DFT results

At the DFT (PBE) level, PtAl [P63/mmc] shows a cell volume per atom of 17 Å3/atom.
At the r2SCAN+rVV10 level, silver tricyanomethanide [Ima2] shows a cell volume per atom of 15 Å3/atom.
According to r2SCAN+U, CrMgP2O7 [P2] has a cell volume per atom of 13 Å3/atom.
According to r2SCAN meta-GGA, BaIn2Te4 [Cccm] has a cell volume per atom of 39 Å3/atom.
At the r2SCAN+D4 level, (C4H8O2)(Cl2) [C2/m] shows a cell volume per atom of 10 Å3/atom.
At the r2SCAN+rVV10 level, Ta2BO2 [P-3m1] shows a cell volume per atom of 12 Å3/atom.
According to r2SCAN meta-GGA, InIr3S6 [P2] has a cell volume per atom of 17 Å3/atom.
At the DFT (PBE) level, Ca5Ag3 [I4/mcm] shows a cell volume per atom of 30 Å3/atom. In experiments on it, the volume is 30.32 Å³/atom (diffraction).
At the r2SCAN+rVV10 level, RbAuC8 [P3m1] shows a cell volume per atom of 16 Å3/atom.
At the DFT (PBE) level, strontium nitride iodide [R-3m] shows a cell volume per atom of 27 Å3/atom. Experimentally, Sr2NI (R-3m) has a volume of 26.83 Å³/atom (diffraction).
At the r2SCAN meta-GGA level, Si2O4N [Cm] shows a cell volume per atom of 15 Å3/atom.
At the r2SCAN meta-GGA level, delta-potassium hexafluoroaluminate shows a cell volume per atom of 16 Å3/atom.